DFT results

FeCoNi$_2$(11$\bar{2}$0) slab [P$\bar{3}$m1], slab thickness = 7.4 Å | optB88-vdW | net magnetization: 1.44 μB per atom
TiAu$_2$(101) slab [I4/mmm], slab thickness = 6.3 Å | r²SCAN | net magnetization: 0.37 μB per atom
EuGa$_2$Al$_2$ [I4/mmm] | PBEsol+SOC | net magnetization: 1.38 μB per atom; vs experimental value: saturation moment per atom = 1.4 μB (tetragonal ordered BaAl4-type, Al on 4d and Ga on 4e, single crystal, 1.8 K, magnetisation isotherms up to 7 T)
Fe$_4$Pd$_3$Pt$_2$ [Imm2] | HSE06 (remark: doubtful: the cells may differ in a second way, such as a distortion that only some of them made, so their differences needn't come from the stated change) | net magnetization: 1.65 μB per atom